{"formula": "clinopyroxene CrLiGe2O6", "sg": "#14", "xc": "r2SCAN", "cohesion energy [eV atom⁻¹]": 5.04}
{"formula": "D024 TiPd3", "sg": "P63/mmc", "xc": "BEEF-vdW", "formation enthalpy [eV atom⁻¹]": -0.6, "measured": "formation enthalpy -260 kJ/mol"}
{"formula": "melilite-type distrontium magnesium disilicate", "case": "on the r2SCAN structure", "xc": "HISS", "theoretical lowest direct bandgap [eV]": 7.56}
{"formula": "PtCe", "sg": "#63", "xc": "PBE", "mean atomic volume [Å³/atom]": 24, "measured": "volume 23.78 Å³/atom (diffraction)"}
{"formula": "cobalt ferrite", "sg": "#74", "xc": "r2SCAN0", "isotropic shear modulus [GPa]": 80.5, "polycrystalline elastic modulus E [GPa]": 214, "Poisson's ratio of a randomly oriented polycrystal": 0.330, "measured": "CoFe2O4 (Fd-3m): Poisson's ratio 0.307 (polycrystal, 95% dense, ultrasonic longitudinal and transverse speeds)"}
{"formula": "Sb2O3", "sg": "Fd-3m", "xc": "HSEsol", "formation enthalpy [eV atom⁻¹]": -1.3, "measured": "formation enthalpy -1440.6 kJ/mol for Sb4O6, or -1.4931 eV/atom (cubic, 298 K)"}
{"formula": "ZnB12O24H10", "sg": "#14", "case": "on the r2SCAN+rVV10 structure", "xc": "DD-RSH-CAM with spin-orbit coupling", "theoretical lowest direct bandgap [eV]": 11.12}
{"formula": "scheelite lithium yttrium fluoride", "xc": "SCAN", "unit-cell edge length a [Å]": 5.149, "c-axis length [Å]": 10.706, "measured": "a = 5.197, c = 10.735 Å"}
{"formula": "dodecacalcium hepta-aluminate", "sg": "#82", "xc": "BEEF-vdW", "unit-cell edge length a [Å]": 12.147, "c-axis length [Å]": 12.040}
{"formula": "AuHf2", "sg": "#139", "xc": "r2SCAN", "cohesion energy [eV atom⁻¹]": 5.88}
{"formula": "tetragonal ADA (ADA)", "xc": "HSEsol", "theoretical band gap E_g [eV]": 6.4}
{"formula": "RbTiO(PO4)", "sg": "Pna21", "xc": "BEEF-vdW", "mean atomic volume [Å³/atom]": 15, "measured": "volume 13.91 Å³/atom (293 K, diffraction)"}